Experimentally, bulk PbTe (rocksalt, Fm-3m) has a smallest direct gap of 0.32 eV (300 K). With DFT-HSE06, we obtain for the rocksalt lead telluride (001) surface in #225 (16.1 Å film) a theoretical E$_g$^dir of 1.171 eV.
As measured, bulk Si3N4 (cubic spinel, Fd-3m) has a band gap of 4.8 eV (powder, soft X-ray absorption and emission spectroscopy). Calculations on the β-silicon nitride (0001) surface (4.4 Å film) with DFT-r2SCAN yield a theoretical E$_g$^dir of 1.671 eV.
With PBE+D3, we obtain for the K2NiF4-type barium orthoplumbate (001) surface (19.9 Å film) a theoretical E$_g$^dir of 1.529 eV.
Calculations on the (010) surface of In2GaSb3 in Imm2 (13.5 Å film) with PBE+D3 yield a theoretical E$_g$^dir of 0.281 eV.